Computed values

Formula	Symmetry	Case	Functional	Remark	Result	lab value
CsCl-type silver(I) fluoride	-	-	GGA-PBE	doubtful	density of states within about 0.2 eV of the Fermi level 0.115 states/eV per atom	-
Al2As4BGa	P-42m, #111	biaxially strained by +1.2% in the (001) plane	GFN1-xTB (tight binding)	-	energy relative to the unstrained cell 1.843 meV/atom; mean in-plane stress, positive in tension 1.223 GPa	-
RbNiFeF6	C2/c	-	PBE+U	-	formation energy -2.69 eV per atom	-
CN8Si5	R-3m, #166	-	HSE	-	theoretical band gap 0.72 eV	-
Ba3Mo2O7	I4/mmm	-	GGA-PBEsol	-	formation energy -2.54 eV per atom	-
sodium cadmium bromide Na6CdBr8	Fm-3m, #225	-	r2SCAN+D3(BJ)	-	bulk modulus 21 GPa	-
rocksalt holmium phosphide	-	-	GGA-PBEsol	not the ground state	net magnetic moment 1.94 μB per atom	-
ScRu3C	Pm-3m	-	r²SCAN	-	theoretical band gap 0.00 eV	-
NaCl-type lanthanum arsenide	-	biaxially strained by -2% in the (001) plane	r²SCAN	-	energy relative to the unstrained cell 14.19 meV/atom; mean in-plane stress, positive in tension -3.986 GPa	-
cubic BZO	-	constrained to the PbZrO3 lattice	HSE06@PBE	-	theoretical smallest direct gap 5.334 eV	unstrained BaZrO3 (cubic perovskite, Pm-3m): smallest direct gap 4.89 eV (UV-visible transmittance)
zirconium tungsten carbide ZrWC	P3m1, #156	-	GGA-PBE	-	volume 14.4 Å³ per atom	-
AuO7SbV2	C2, #5	biaxially strained by -1.5% in the (001) plane	GGA-PBEsol	-	lattice constant a 7.241 Å; lattice constant b 8.592 Å; lattice constant c 5.239 Å; density 5.560 g/cm³; mean distance to the nearest neighbour 1.764 Å; shortest distance from Au to its first shell of neighbours 2.001 Å	-
Fe-Co-Pd compound Fe3Co2Pd	P-3m1, #164	-	GGA-PBE	-	density of states within about 0.2 eV of the Fermi level 1.076 states/eV per atom; spin polarisation near the Fermi level -74.60 %; largest spin moment on one atom 2.849 μB	-
gallium yttrium nitride GaYN2	P3m1, #156	-	GGA-PBE	-	shear modulus (Hill average) 37.55 GPa; Young's modulus (Hill average) 101.9 GPa; elastic constant C11 174.2 GPa; elastic constant C12 82.80 GPa; elastic constant C13 94.84 GPa	-
LaScAl2O6	I-42m	-	GGA-PBEsol	doubtful	mean distance from the Sc site to its 4 nearest neighbours 2.165 Å	-
GeO6Si2	C222, #21	at a pressure of 6 GPa	PET-MAD-S 1.6 (machine-learned potential)	-	volume 13.8 Å³ per atom	-